{"formula": "Na2Ca2WO6", "sg": "C2/m, no. 12", "xc": "DFT (r2SCAN)", "V/N [Å^3/atom]": 14}
{"formula": "C6H8Cl3NO", "sg": "P2_1/c, no. 14", "xc": "r2SCAN+rVV10", "V/N [Å^3/atom]": 12, "experiment": "volume 12.38 Å³/atom (299 K, diffraction)"}
{"formula": "CuAuSi", "sg": "Fmmm, no. 69", "xc": "DFT (r2SCAN)", "V/N [Å^3/atom]": 16}
{"formula": "C26H42N4", "sg": "P-1", "xc": "r2SCAN+rVV10", "V/N [Å^3/atom]": 8}
{"formula": "Zr4TaN4", "sg": "I4/m, no. 87", "xc": "DFT (r2SCAN)", "V/N [Å^3/atom]": 13}
{"formula": "Sc4RuGa3", "sg": "Pmm2, no. 25", "xc": "DFT (r2SCAN)", "V/N [Å^3/atom]": 19}
{"formula": "Tl2Co3Cl8", "sg": "C2/m, no. 12", "xc": "r2SCAN+U+rVV10", "V/N [Å^3/atom]": 26}
{"formula": "CrCu7", "sg": "Fm-3m", "xc": "DFT (r2SCAN)", "V/N [Å^3/atom]": 12}
{"formula": "Pu3SnH", "sg": "Pm-3m, no. 221", "xc": "DFT (r2SCAN)", "V/N [Å^3/atom]": 23}
{"formula": "Co2Sn", "sg": "Pnma, no. 62", "xc": "DFT (r2SCAN)", "V/N [Å^3/atom]": 14, "experiment": "Co2Sn (P63/mmc): volume 12.62 Å³/atom (diffraction)"}
{"formula": "TlF3", "sg": "Im-3", "xc": "DFT (r2SCAN)", "V/N [Å^3/atom]": 18, "experiment": "TlF3 (Pnma): volume 12.40 Å³/atom (diffraction)"}
{"formula": "C10H10N12O2Zn", "sg": "P2_1/c, no. 14", "xc": "r2SCAN+rVV10", "V/N [Å^3/atom]": 10}
{"formula": "NiSe4", "sg": "P2_1/c, no. 14", "xc": "r2SCAN+rVV10", "V/N [Å^3/atom]": 21}
{"formula": "Cu2InIrO6", "sg": "C2/c, no. 15", "xc": "r2SCAN+U", "V/N [Å^3/atom]": 12}
{"formula": "Li2CuSiO4", "sg": "I-42m", "xc": "DFT (r2SCAN)", "V/N [Å^3/atom]": 10}
{"formula": "AcV3(BO3)4", "sg": "R3, no. 146", "xc": "r2SCAN+U", "V/N [Å^3/atom]": 11}